| Compound | Symmetry | Case | Functional | Atomic volume [Å³/atom] | experimental value |
|---|---|---|---|---|---|
| Mn4Co4C | I4/mmm | - | DFT-r2SCAN | 11 | - |
| Rh2VSi | I4/mmm | - | DFT-r2SCAN | 13 | - |
| HgYCsSe3 | Cmcm, orthorhombic | - | r2SCAN+rVV10 | 31 | volume 30.65 Å³/atom (153 K, diffraction) |
| Ni4GdB | P6/mmm, hexagonal | - | DFT-r2SCAN | 12 | - |
| LiVO5P | Cmme, orthorhombic | - | DFT-r2SCAN | 11 | - |
| Fe4Br2Cl13 | P-1 | - | r2SCAN+rVV10 | 25 | - |
| LaCsS2 | R-3m, rhombohedral | - | HSEsol | 32 | - |
| Ti2NaKO5 | Cm, monoclinic | - | DFT-r2SCAN | 15 | - |
| PBr7Cl10 | R3, rhombohedral | - | r2SCAN+D3 | 30 | - |
| Fe3Zr2Si4 | Cmce, orthorhombic | - | DFT-r2SCAN | 14 | - |
| Ir2Hf | Pnma, orthorhombic | - | DFT-r2SCAN | 16 | - |
| VRe3B2 | Fmm2 | - | DFT-r2SCAN | 11 | - |
| MnMg2SrH8 | P-3m1, trigonal | - | DFT-r2SCAN | 10 | - |
| MgH2 | Fd-3m | - | DFT-HSE06 | 13 | MgH2 (P42/mnm): volume 10.27 Å³/atom (diffraction) |
| Hg2Rh6B | P-3m1, trigonal | - | DFT-r2SCAN | 14 | - |
| BaSbO3 | C2/m, monoclinic | - | DFT-r2SCAN | 16 | - |
| Cr3P3N8 | R-3m | - | DFT-PBE | 9 | - |
| Cs2CoO2 | C2/m | - | r2SCAN+rVV10 | 28 | - |
| Ir5VBaP2 | P4/mmm, tetragonal | - | DFT-PBE | 17 | - |
| CuFe3Cr2S8 | Imm2 | - | DFT-r2SCAN | 17 | - |
| Hf2TbB6 | P6/mmm, hexagonal | - | DFT-PBE | 11 | - |
| Li2PtO2 | C2/m | - | DFT-r2SCAN | 11 | - |
| MoB3P5 | P3m1, trigonal | - | DFT-r2SCAN | 13 | - |
| In2Au4K | I4/mcm, tetragonal | nonmagnetic calculation | DFT-r2SCAN | 23 | In2Au4K (I4/mcm): volume 22.45 Å³/atom (293 K, diffraction) |
| FeCN2 | P63/mmc | - | DFT-r2SCAN | 10 | volume 10.87 Å³/atom (293 K, diffraction) |
| MgLi4P2 | Pmm2, orthorhombic | - | LAK | 15 | - |
| MnNa2O3 | C2/m, monoclinic | - | r2SCAN+U | 10 | - |
| RhCoHf2As2 | R3m, rhombohedral | - | DFT-r2SCAN | 17 | - |
| ThMnPN | P4/nmm | - | DFT-r2SCAN | 18 | - |
| InMnAs | P4/nmm, tetragonal | - | DFT-r2SCAN | 24 | - |
| GaSe3S3Br3 | P-1, triclinic | - | r2SCAN+D4 | 30 | - |
| Ga2Fe3Ag5S10 | Pm, monoclinic | - | DFT-r2SCAN | 21 | - |